{"compound": "trigonal MgCdPI", "space_group": "No. 156", "system": "(0001) plane strained biaxially by -0.5%", "method": "PBE+D3(BJ)", "cell volume per atom [A^3/atom]": 30.3}
{"compound": "Ga2AlN3", "space_group": "P3m1", "method": "PET-OMat-S+D3(BJ) (machine-learned potential)", "cell volume per atom [A^3/atom]": 11.1}
{"compound": "orthorhombic La2Ni9Al intermetallic", "space_group": "No. 65", "method": "DFT (PBE)", "cell volume per atom [A^3/atom]": 14.5}
{"compound": "B2 AlIr", "space_group": "No. 221", "method": "r²SCAN+SOC", "cell volume per atom [A^3/atom]": 13.4}
{"compound": "zinc-blende GaBi", "method": "PBE+D3(BJ)", "cell volume per atom [A^3/atom]": 32.6}
{"compound": "monoclinic Mg2Zn2S3Se", "space_group": "No. 6", "method": "PET-OMAD-S+D3(BJ) (machine-learned potential)", "cell volume per atom [A^3/atom]": 21.0}
{"compound": "alpha-Zr", "space_group": "P63/mmc", "method": "EAM (force field)", "cell volume per atom [A^3/atom]": 23.2, "lab value": "volume 23.28 Å³/atom (diffraction)"}
{"compound": "Pd2Ni3", "space_group": "I4/mmm", "method": "EAM (force field)", "cell volume per atom [A^3/atom]": 12.6}
{"compound": "orthorhombic tin tungsten oxide (SnW2O8)", "space_group": "No. 65", "method": "PW91", "cell volume per atom [A^3/atom]": 12.1}
{"compound": "tetragonal barium tin hafnium oxide (BaSnHf2O6)", "space_group": "No. 123", "system": "under 2 GPa", "method": "rSCAN", "cell volume per atom [A^3/atom]": 14.0}
{"compound": "orthorhombic rubidium lanthanum zirconium oxide (RbLaZr2O6)", "space_group": "No. 38", "method": "PET-MAD-S 1.6 (machine-learned potential)", "cell volume per atom [A^3/atom]": 14.4}
{"compound": "orthorhombic barium lead zirconium oxide (BaPbZr2O6)", "space_group": "No. 65", "method": "DFT (PBE)", "cell volume per atom [A^3/atom]": 14.9}
{"compound": "CrVO4", "space_group": "P-421m", "system": "-2.4% biaxial strain in the (100) plane", "method": "DFT (PBE)", "cell volume per atom [A^3/atom]": 9.7, "lab value": "unstrained CrVO4 (Cmcm): volume 11.38 Å³/atom (diffraction)"}
{"compound": "MnAgAl2", "space_group": "P4/mmm", "method": "DFT-LDA", "cell volume per atom [A^3/atom]": 13.8}
{"compound": "rhombohedral Ti2PtNiSn2 intermetallic", "space_group": "No. 160", "method": "MACE-MPA-0 (machine-learned potential)", "cell volume per atom [A^3/atom]": 18.9}
{"compound": "rhombohedral thallium indium telluride (TlInTe3)", "space_group": "No. 160", "method": "DFT-LDA", "cell volume per atom [A^3/atom]": 29.8}
{"compound": "monoclinic Pt2Ni2GeSi3", "space_group": "No. 6", "system": "(100) plane strained biaxially by +2%", "method": "MACE-MPA-0 (machine-learned potential)", "cell volume per atom [A^3/atom]": 14.4}
{"compound": "trigonal niobium sulfide (NbS2)", "space_group": "No. 164", "method": "r²SCAN+rVV10", "cell volume per atom [A^3/atom]": 19.4}
{"compound": "tetragonal La2Pd2Pb intermetallic", "space_group": "No. 127", "method": "DFT (PBEsol)", "cell volume per atom [A^3/atom]": 24.3, "lab value": "volume 24.87 Å³/atom (diffraction)"}
{"compound": "TaNbO5", "space_group": "P21/m", "system": "+3% biaxial strain in the (001) plane", "method": "DFT (PBE)", "cell volume per atom [A^3/atom]": 14.7}
{"compound": "tetragonal CoCuAl3 intermetallic", "space_group": "No. 107", "method": "DFT (PBEsol)", "cell volume per atom [A^3/atom]": 12.9}
{"compound": "FeB-type HfSi", "space_group": "No. 62", "system": "(001) plane strained biaxially by +1%", "method": "SevenNet-0 (machine-learned potential)", "cell volume per atom [A^3/atom]": 17.4, "lab value": "unstrained HfSi (Pnma): volume 16.97 Å³/atom (diffraction)"}
{"compound": "trigonal copper gallium aluminum oxide (Cu2GaAlO4)", "space_group": "No. 164", "system": "(0001) plane strained biaxially by +2%", "method": "DFT (PBEsol)", "cell volume per atom [A^3/atom]": 10.8}
{"compound": "CaZn3O4", "space_group": "Amm2", "system": "+2% biaxial strain in the (010) plane", "method": "DFT-LDA", "cell volume per atom [A^3/atom]": 13.1}
{"compound": "cubic Sc3BTl", "space_group": "No. 221", "method": "DFT (PBE)", "cell volume per atom [A^3/atom]": 20.7, "lab value": "volume 18.47 Å³/atom (diffraction)"}
{"compound": "Ta3WO8", "space_group": "Immm", "system": "at 20 GPa", "method": "DFT (PBEsol)", "cell volume per atom [A^3/atom]": 10.8}
{"compound": "Ga3AlP4", "space_group": "R3m", "system": "+2.4% biaxial strain in the (0001) plane", "method": "DFT (PBE)", "cell volume per atom [A^3/atom]": 21.6}
{"compound": "orthorhombic RuCuAl12 intermetallic", "space_group": "No. 38", "system": "under 5 GPa", "method": "DFT (PBE)", "cell volume per atom [A^3/atom]": 15.2}
{"compound": "PdAu", "space_group": "Pm-3m", "method": "MACE-MPA-0 (machine-learned potential)", "cell volume per atom [A^3/atom]": 16.9}
{"compound": "orthorhombic ordered TiGa0.5Al0.5", "space_group": "No. 65", "system": "(100) plane strained biaxially by -0.75%", "method": "DFT (PBE)", "cell volume per atom [A^3/atom]": 15.9}
{"compound": "triclinic Li4TeO5", "space_group": "No. 2", "system": "(010) plane strained biaxially by -3%", "method": "MACE-MPA-0 (machine-learned potential)", "cell volume per atom [A^3/atom]": 9.3, "lab value": "unstrained Li4TeO5 (P-1): volume 9.12 Å³/atom (diffraction)"}
{"compound": "Ba2BiTaO6", "space_group": "R-3", "method": "DFT (PBEsol)", "cell volume per atom [A^3/atom]": 15.5}